First-principles data

Sn<sub>2</sub>(PO<sub>4</sub>)F (P-1, #2) (ISPIN = 1) was studied in r²SCAN+rVV10, where its average volume per atom equals 15.9 Å³ per atom. VFeRuGe (F-43m, #216) was studied in r2SCAN, where its average volume per atom equals 12.9 Å³ per atom. Within r2SCAN, MgNiFeRuO<sub>6</sub> (R3, #146) is found to have an average volume per atom of 10.1 Å³ per atom. When NaSbO(O2) (R-3) is measured, the volume is 12.92 Å³/atom (diffraction). Within r2SCAN, NaSbO(O<sub>2</sub>) (C2/m, #12) is found to have an average volume per atom of 16.0 Å³ per atom. Mn<sub>2</sub>Pt<sub>3</sub>S<sub>6</sub> (R-3m, #166) was studied in r2SCAN, where its average volume per atom equals 21.8 Å³ per atom. Within r2SCAN, ZrTi<sub>2</sub>Ni<sub>3</sub>As (Cmmm, #65) is found to have an average volume per atom of 14.6 Å³ per atom. Within r2SCAN, Mg2MnRuN4 (Imma) is found to have an average volume per atom of 9.5 Å³ per atom. Within r²SCAN+rVV10, Al<sub>2</sub>NbVTe<sub>6</sub> (P-1, #2) is found to have an average volume per atom of 29.1 Å³ per atom. KNiO<sub>2</sub> (C2/c, #15) was studied in r²SCAN+U, where its average volume per atom equals 17.8 Å³ per atom. Within r²SCAN+rVV10, YRhGe (Pnma, #62) is found to have an average volume per atom of 18.5 Å³ per atom. Within r²SCAN+rVV10, Cu<sub>2</sub>Ge<sub>2</sub>Te<sub>3</sub> (R-3m, #166) is found to have an average volume per atom of 23.0 Å³ per atom. In the lab, Zn3(PO4)2 (C2/c) shows a volume of 12.80 Å³/atom (diffraction). Zn<sub>3</sub>(PO<sub>4</sub>)<sub>2</sub> (P2<sub>1</sub>/c, #14) was studied in r2SCAN, where its average volume per atom equals 11.2 Å³ per atom. Within r²SCAN+rVV10, MnFeSe<sub>2</sub>I (C2/m, #12) is found to have an average volume per atom of 25.4 Å³ per atom. ZrMnAu<sub>2</sub> (P4/nmm, #129) was studied in r2SCAN, where its average volume per atom equals 18.3 Å³ per atom. CuGe2Sb3 (Imm2) (no spin) was studied in r²SCAN+rVV10, where its average volume per atom equals 27.4 Å³ per atom. Within r2SCAN, LiSc<sub>2</sub>VN<sub>4</sub> (P-1, #2) (ISPIN = 1) is found to have an average volume per atom of 10.4 Å³ per atom. Fe<sub>8</sub>Ge<sub>2</sub>Si<sub>9</sub> (P4/mmm, #123) (ISPIN = 1) was studied in r2SCAN, where its average volume per atom equals 11.6 Å³ per atom. AlV<sub>3</sub>O<sub>6</sub> (Ia-3, #206) was studied in r²SCAN+U, where its average volume per atom equals 10.0 Å³ per atom. Within r²SCAN+U, Mg<sub>2</sub>VO<sub>4</sub> (I4<sub>1</sub>/amd, #141) is found to have an average volume per atom of 10.3 Å³ per atom. Mo<sub>3</sub>CrC<sub>3</sub> (Pmn2<sub>1</sub>, #31) was studied in r2SCAN, where its average volume per atom equals 10.7 Å³ per atom. Li7GaCr6O14 (R-3) was studied in r²SCAN+U, where its average volume per atom equals 8.8 Å³ per atom. CrTiF₈ (I4₁/a) was studied in r²SCAN+U+rVV10, where its average volume per atom equals 12.2 Å³ per atom. Within r2SCAN, Sr<sub>3</sub>ZnPb<sub>2</sub>Sn (Imm2, #44) is found to have an average volume per atom of 33.4 Å³ per atom. CaCl<sub>2</sub>F<sub>8</sub> (P4/mcc, #124) was studied in r²SCAN+rVV10, where its average volume per atom equals 15.1 Å³ per atom. Cu2Au6Al (P42/mnm) was studied in r2SCAN, where its average volume per atom equals 15.8 Å³ per atom. Experimentally, CaH2 (Pnma) has a volume of 12.23 Å³/atom (293 K, diffraction). Within r2SCAN, CaH<sub>2</sub> (P-62m, #189) is found to have an average volume per atom of 11.7 Å³ per atom. Within r²SCAN+U, Ti<sub>2</sub>TcO<sub>6</sub> (P2<sub>1</sub>/c, #14) is found to have an average volume per atom of 10.5 Å³ per atom. Cs<sub>2</sub>CdGe<sub>4</sub> (F-43m, #216) was studied in r²SCANh, where its average volume per atom equals 32.2 Å³ per atom. Ga<sub>3</sub>VO<sub>6</sub> (C2/m, #12) was studied in r²SCAN+U, where its average volume per atom equals 10.3 Å³ per atom. Within r²SCAN+rVV10, Nb<sub>2</sub>SeO<sub>6</sub> (C2, #5) is found to have an average volume per atom of 13.5 Å³ per atom. Within r2SCAN, Co<sub>9</sub>H<sub>5</sub> (I4/mmm, #139) is found to have an average volume per atom of 7.5 Å³ per atom. Mg<sub>7</sub>FeV<sub>6</sub>O<sub>14</sub> (P-1, #2) was studied in r²SCAN+U, where its average volume per atom equals 9.7 Å³ per atom.